{"formula": "W₄Mo₃", "sg": "#139", "case": "neutral W vacancy defect (next to 4 Mo and 4 W), calculated in a cell of 35 atoms", "xc": "r2SCAN meta-GGA", "mean outward displacement of first-shell atoms from the defect site [angstrom]": -0.021, "largest host-atom relaxation distance [angstrom]": 0.025}
{"formula": "Ge₂N₂O", "sg": "#36", "case": "(010) surface plane, d_slab = 11.7 Å", "xc": "HSE06@PBE", "calculated smallest direct gap [eV]": 2.873}
{"formula": "CuIn₂", "sg": "#12", "case": "(010) surface plane, d_slab = 5.2 Å", "xc": "GGA-PBEsol", "surface energy γ [J/m^2]": 0.69}
{"formula": "Na₂TaNbO₆", "sg": "#146", "xc": "GGA-PBE", "electron band mass [m0]": 0.73}
{"formula": "Nb2CAs MAX phase", "sg": "P63/mmc", "case": "P substituting for As, 1 in 8", "xc": "MACE-MPA-0 (machine-learned potential)", "ΔE_sub [eV]": -0.43}
{"formula": "Al₃B₂P₅", "sg": "#44", "xc": "HSE06@PBE", "calculated bandgap energy [eV]": 1.30}
{"formula": "zinc-blende ZnS", "sg": "#216", "case": "(110) surface plane, d_slab = 15.4 Å", "xc": "LAK", "remark": "doubtful: it includes the strain energy of another functional's geometry", "surface energy γ [J/m^2]": 0.59}
{"formula": "hexagonal lanthanum oxysulfide", "case": "(112̄0) surface plane, d_slab = 8.0 Å", "xc": "GGA-PBEsol", "surface energy γ [J/m^2]": 0.96}
{"formula": "Sb₂SeTe₂", "sg": "#166", "case": "two-dimensional structure, layer count 1", "experiment": "bulk Sb2SeTe2 (alloy, R-3m): band gap = 0.42 eV (98 K, FTIR)", "xc": "HSEsol", "calculated smallest direct gap [eV]": 1.154}
{"formula": "NbW2MoSe8", "sg": "Pmm2", "case": "S substituting for Se (next to 2 Mo and 1 W), 1 in 16", "xc": "MACE-MPA-0 (machine-learned potential)", "remark": "doubtful: it includes the strain energy of another functional's geometry", "ΔE_sub [eV]": -0.24}
{"formula": "GeSc₂Se₂Te₂", "sg": "#44", "case": "(100) surface plane, d_slab = 8.5 Å", "xc": "HSE06 hybrid DFT", "calculated bandgap energy [eV]": 1.12}
{"formula": "MoReS₂Te₂", "sg": "#44", "case": "neutral Mo vacancy defect, 24-atom supercell, referenced to the pure elements", "xc": "optB88-vdW", "remark": "doubtful: it includes the strain energy of another functional's geometry", "ΔE_f [eV]": 2.45}
{"formula": "Mg₅Se₂Te₃", "sg": "#12", "xc": "GGA-PBEsol", "calculated largest gap near E_F [eV]": 0.623, "calculated energy separation between the highest filled and lowest empty states [eV]": 0.623}
{"formula": "C54 titanium disilicide", "sg": "#70", "case": "substitutional Ta on the Ti site, 1 out of 12", "xc": "GGA-PBEsol", "remark": "doubtful: it includes the strain energy of another functional's geometry", "ΔE_sub [eV]": 0.18}
{"formula": "Al₂AsN", "sg": "#8", "case": "(010) surface plane, d_slab = 5.4 Å", "xc": "DFT-LDA", "calculated smallest direct gap [eV]": 1.120}
{"formula": "ScInN₂", "sg": "#123", "case": "(110) surface plane, d_slab = 4.6 Å", "xc": "GGA-PBEsol", "mean nearest-neighbour (NN) spacing [angstrom]": 2.184, "z_max − z_min of the slab's atomic positions [angstrom]": 2.384, "min. internuclear distance [angstrom]": 2.090}
{"formula": "GeSSe", "sg": "#156", "case": "two-dimensional structure, 3-layer-thick film", "xc": "MACE-MPA-0+D3(BJ) (machine-learned potential)", "cleavage energy E_cl [J/m^2]": 0.47}
{"formula": "B2 RuAl", "sg": "Pm-3m", "case": "Pt substituting for Ru, 1 in 16", "xc": "GGA-PBE", "ΔE_sub [eV]": -1.35}
{"formula": "RuPtCu2Al8", "sg": "C222", "case": "neutral Pt-on-Cu antisite (next to 8 Al and 2 Ru), 36-atom cell, from the pure elements", "xc": "DFT-LDA", "remark": "doubtful: it includes the strain energy of another functional's geometry", "ΔE_f [eV]": -1.32}
{"formula": "matlockite-type barium hydride chloride", "case": "neutral H interstitial, calculated in a cell of 24 atoms", "xc": "GGA-PBEsol", "largest host-atom relaxation distance [angstrom]": 0.234}
{"formula": "YInSi₂O₇", "sg": "#5", "xc": "GGA-PBE", "orientationally averaged effective hole mass (harmonic average) [m0]": 2.431}
{"formula": "CoSbO₄", "sg": "#74", "case": "(110) surface plane, d_slab = 8.4 Å", "xc": "PBE+rVV10L", "calculated smallest direct gap [eV]": 0.698}
{"formula": "YAgTe₂", "sg": "#113", "case": "(100) surface plane, d_slab = 10.4 Å", "xc": "HSE06 hybrid DFT", "VBM depth below vacuum [eV]": 5.63}
{"formula": "SrSn₂As₂", "sg": "#166", "case": "neutral As vacancy defect, biaxial ε_∥ = +1.6% on (0001), 35 atoms/cell", "xc": "GGA-PBEsol", "mean outward displacement of first-shell atoms from the defect site [angstrom]": -0.058, "largest host-atom relaxation distance [angstrom]": 0.153}
{"formula": "MnAsPO₆", "sg": "#149", "xc": "LDA+U", "remark": "doubtful: it includes the strain energy of another functional's geometry", "ΔE_mix vs. P3̄1m MnP₂O₆ and P3̄1m MnAs₂O₆ [meV atom⁻¹]": 13.47}
{"formula": "In₂SeS", "sg": "#160", "case": "two-dimensional structure, layer count 1", "xc": "RPBE+D3", "remark": "doubtful", "VBM depth below vacuum [eV]": 6.23}
{"formula": "zirconium diphosphide", "sg": "#62", "case": "(010) surface plane, d_slab = 5.2 Å", "xc": "GGA-PBE", "remark": "doubtful: so small a gap may close between the k-points", "calculated bandgap energy [eV]": 0.03}
{"formula": "InOBr", "sg": "Pmmn", "case": "sheet, 2 layers", "xc": "PBE+D3(BJ)", "electron affinity [eV]": 4.92}
{"formula": "Pd₅CdAs", "sg": "#123", "case": "neutral Pd on the As site, calculated in a cell of 28 atoms", "xc": "GGA-PBEsol", "average DOS within approximately ±0.4 eV of the Fermi level [states/eV per atom]": 0.610}
{"formula": "LiBO2", "sg": "P21/c", "case": "(010) surface, 8.7 Å film", "xc": "r2SCAN meta-GGA", "electron affinity [eV]": 0.73}
{"formula": "InGaO₃", "sg": "#148", "case": "(0001) surface plane, d_slab = 14.3 Å", "experiment": "bulk InGaO3 (β-Ga2O3 type, C2/m): band gap = 3.3 eV (approximate)", "xc": "PBE+D3(BJ)", "calculated smallest direct gap [eV]": 1.560}
{"formula": "Sc₂GaN₃", "sg": "#164", "xc": "GGA-PBEsol", "calculated bandgap energy [eV]": 0.69}